Calculated properties

At the DFT (PBEsol) level, ZrMo2WTe8 in Pm, No. 6 (remark: doubtful: it includes the strain energy of another functional's geometry) shows an excess enthalpy over a mechanical mixture of Pm ZrMo3Te8 and Pm ZrW3Te8 of -1.208 meV per atom.
At the HSEsol level, a two-dimensional structure of GeSb2Se2Te2 in R3m, No. 160 (2 layers) shows a calculated energy gap of 0.26 eV.
According to WC, the (110) face of IrCuAl2 in P4/mmm, No. 123 (8.4 Å film) (remark: doubtful: it includes the strain energy of another functional's geometry) has an E_surf of 1.57 J/m^2.
At the DFT-LDA level, a two-dimensional structure of rhombohedral Bi2Se3 (2 layers) shows an ionization potential (IP) of 5.61 eV.
At the r2SCAN meta-GGA level, a (111) film of Ru (about 11 Å thick, with Ir for the outermost Ru) shows a N(E) within ~0.2 eV of EF of 1.067 states/eV per atom.
As measured, NaBr (Fm-3m) has a volume of 26.65 Å³/atom (305 K, diffraction). According to DFT (PBE), B1 NaBr has a cell volume per atom of 27.5 Å3/atom.
According to DFT (PBEsol), the (111) surface of PtCu3 in Pm-3m (8.6 Å film) (remark: doubtful: it includes the strain energy of another functional's geometry) has an E_surf of 1.73 J/m^2.
According to PET-OMat-S (machine-learned potential), the (11-20) face of In4NPAs2 in R3m, No. 160 (4.1 Å film) has an E_surf of 0.29 J/m^2.
At the r2SCAN+D3(BJ)+SOC level, the (100) face of ThRu2Ge2 in I4/mmm, No. 139 (8.5 Å film) (remark: doubtful: it includes the strain energy of another functional's geometry) shows an E_surf of 2.26 J/m^2.
At the r2SCAN meta-GGA level, a neutral native Sb interstitial in GeSb2SeTe3 in R3m, No. 160 (28-atom cell, from the pure elements) (remark: doubtful: it includes the strain energy of another functional's geometry) shows a formation enthalpy of 1.01 eV.
According to vdW-DF, a neutral vacancy on the O sublattice in corundum-type In2O3 (30-atom cell) has a calculated gap between the highest occupied and lowest unoccupied levels of 0.000 eV.
According to DFT (PBEsol), the (100) face of Si5C in Imm2, No. 44 (5.3 Å film) has an E_surf of 1.52 J/m^2.
At the SevenNet-l3i5 (machine-learned potential) level, the (110) face of eta-AuSn4 in Ccce, No. 68 (8.7 Å film) shows an E_surf of 0.23 J/m^2.
According to DFT (PBEsol), the (110) face of ZrTaC2 in P4/mmm, No. 123 (6.9 Å film) has a work function φ of 3.47 eV.
At the DFT-LDA level, TiMoC in I-4m2 (remark: doubtful: it includes the strain energy of another functional's geometry) shows a heat of formation of -0.41 eV atom⁻¹.
In experiments on undoped CsCl (Pm-3m), the band gap is 8.3 eV. According to HSE06 hybrid DFT, Cl-site Se in beta-CsCl (1 in 16) has a calculated maximum bandgap in the neighbourhood of the Fermi energy of 2.839 eV, a calculated gap between the highest occupied and lowest unoccupied levels of 1.574 eV, a total spin moment ms of the cell of 1 μB and a largest local magnetic moment (spin contribution) of 0.515 μB.